Simulation summary

trigonal palladium ditelluride in P-3m1, uniaxial [11-20] strain of +1% | MS1 | V/N 24.0 Å^3/atom [observed: unstrained PdTe2 (P-3m1): volume 23.90 Å³/atom (113 K, diffraction)]
rhombohedral ordered Sr2NCl0.5I0.5 in R-3m | DFT-HSE06 | calculated Eg^dir 2.922 eV
tetragonal CrCo2Al in I4/mmm | DFT-r2SCAN | unit-cell edge length a 4.007 Å | unit-cell parameter c 5.661 Å | density ρ 7.190 g cm⁻³ | average nearest-neighbor distance 2.453 Å | average nearest-neighbor distance around Cr (CN = 8) 2.453 Å
monoclinic Fe2Co in C2/m | MEAM (force field) | V/N 11.6 Å^3/atom
tetragonal ZrAu in P4/mmm, using the TiAu cell parameters | N12 | basal-plane resistivity scaling figure of merit (ρ0λ) 5.323 10⁻¹⁶ Ω m² | (ρλ)_c 7.318 10⁻¹⁶ Ω m²
tetragonal ZrTi2W in P4/mmm | DFT-PBEsol | unit-cell edge length a 3.204 Å | unit-cell parameter c 6.808 Å | density ρ 8.807 g cm⁻³ | average nearest-neighbor distance 2.767 Å
LaSO in I4/mmm | PET-OMAD-S+D3(BJ) (machine-learned potential) | V/N 19.5 Å^3/atom [observed: LaSO (Cmce): volume 19.43 Å³/atom (diffraction)]
tetragonal LaZn2Al2 in P4/mmm | DFT-PBEsol | room-temperature resistivity 15.4 μΩ-cm
orthorhombic Sn2CP4 in Aea2 | DFT-HSE06 | calculated Eg^dir 1.085 eV
rhombohedral LaH2Br in R-3m, pressurized to 3 GPa | DFT (LDA) (remark: without LO-TO splitting) | top zone-centre optical mode 1178 cm^-1
tetragonal CaHfAu2 in P4/mmm | DFT (LDA) | DOS near EF (about ±0.2 eV) 0.815 states/eV per atom | mean carrier speed at the Fermi energy 3.693 10⁵ m/s
tetragonal CuAl3As2Se2 in P-4m2 | DFT-PBEsol (remark: without LO-TO splitting) | top zone-centre optical mode 394 cm^-1
monoclinic ordered CsAcSe0.5S1.5 in Pm, uniaxial [100] strain of +1.6% | DFT-r2SCAN (remark: without LO-TO splitting) | top zone-centre optical mode 230 cm^-1
hexagonal ordered Sc1.5Ga0.5YN3 in P-6m2 | OFR2 | directionally averaged hole effective mass (harmonic mean) 0.353 m₀
orthorhombic Sc2ZrN3 in Immm | DFT-r2SCAN | lowest zone-center optical phonon frequency (negative if imaginary) 211.0 cm^-1
cinnabar-type HgSe in P3221 | DFT-PBEsol (remark: without LO-TO splitting) | top zone-centre optical mode 211 cm^-1 [observed: HgSe (F-43m): highest zone-centre phonon 133 cm⁻¹ (90 K, Raman scattering)]
TiMo2 in Cmmm | PET-OMAD-S (machine-learned potential) | V/N 15.3 Å^3/atom
InAlPAs in Cm | DFT-PBEsol (remark: doubtful) | static εr 13.1
tetragonal ordered Zn0.5Cd0.5SiAs2 in I-4 | BLYP | V/N 24.8 Å^3/atom
Sc2SeS in R-3m | vdW-DF-cx | DOS near EF (about ±0.2 eV) 0.516 states/eV per atom | mean carrier speed at the Fermi energy 3.991 10⁵ m/s
trigonal tricalcium dinitride in P-3m1, -1.2% (10-10) biaxial strain | DFT-PBEsol (remark: without LO-TO splitting) | top zone-centre optical mode 414 cm^-1
triclinic Ba2LaRuO6 in P-1, -0.5% (100) biaxial strain | MACE-MPA-0+D3(BJ) (machine-learned potential) (remark: not the ground state) | V/N 15.8 Å^3/atom [observed: unstrained Ba2LaRuO6 (P-1): volume 15.59 Å³/atom (diffraction)]
tetragonal ordered Ge0.5Sn0.5PbC in I-4m2 | HISS | lowest zone-center optical phonon frequency (negative if imaginary) 45.40 cm^-1
cubic CuInSn in F-43m | BLYP (remark: doubtful: it includes the strain energy of another functional's geometry) | ΔHf 0.19 eV per atom
monoclinic cadmium orthosilicate in C2/m | r2SCAN+rVV10 | ΔHf -1.85 eV per atom
tetragonal Rh2PdZn3 in P4/mmm, -0.5% (100) biaxial strain | PET-OMat-S (machine-learned potential) (remark: without LO-TO splitting) | top zone-centre optical mode 216 cm^-1
cubic CeAu2Cd in Fm-3m | rev-vdW-DF2 (remark: doubtful: it includes the strain energy of another functional's geometry) | ΔHf -0.58 eV per atom
tetragonal lutetium disilicide in I41/amd | DFT-PBEsol | (ρλ)_c 9.256 10⁻¹⁶ Ω m²
Y2PbSnO6 in R-3 | PET-MAD-S 1.6 (machine-learned potential) | elastic tensor component C44 40.90 GPa | Poisson's ratio (Hill) 0.307 | longitudinal sound speed in the polycrystalline material 5.333 km/s | isotropic aggregate VS 2.813 km/s | Debye temperature derived from elastic moduli 376.2 K
B2 CoGa in Pm-3m, +3% biaxial strain in the (111) plane, other dimensions held | r2SCAN-L | DOS near EF (about ±0.2 eV) 0.759 states/eV per atom | mean carrier speed at the Fermi energy 2.411 10⁵ m/s | ΔE vs. the undeformed cell 24.79 meV atom⁻¹ | average in-plane normal stress (+ tensile, − compressive) 11.82 GPa
monoclinic W7Cu in C2/m | DFT-PBEsol | V/N 15.3 Å^3/atom
cubic Ge2SiN4 in Fd-3m, +3% (111) biaxial strain | DFT-r2SCAN (remark: without LO-TO splitting) | top zone-centre optical mode 822 cm^-1